First-principles data

orthorhombic ordered Si₀.₅Ge₀.₅ (Pnma, no. 62) (+2% [010] uniaxial strain) was studied in Tersoff (force field), where its cell volume per atom equals 21.5 Å^3/atom.

As measured, NbC (Fm-3m) has a volume of 11.16 Å³/atom (diffraction). rock-salt NbC was studied in SCAN, where its cell volume per atom equals 11.4 Å^3/atom.

As measured, WO3 (P21/c) has a volume of 13.24 Å³/atom (diffraction). cubic WO₃ (Pm3̄m, no. 221) was studied in DFT-PBEsol, where its cell volume per atom equals 13.6 Å^3/atom.

When NiO (Fm-3m) is measured, the volume is 9.12 Å³/atom (diffraction). tetragonal NiO (P4/nmm, no. 129) was studied in DFT (LDA), where its cell volume per atom equals 9.5 Å^3/atom.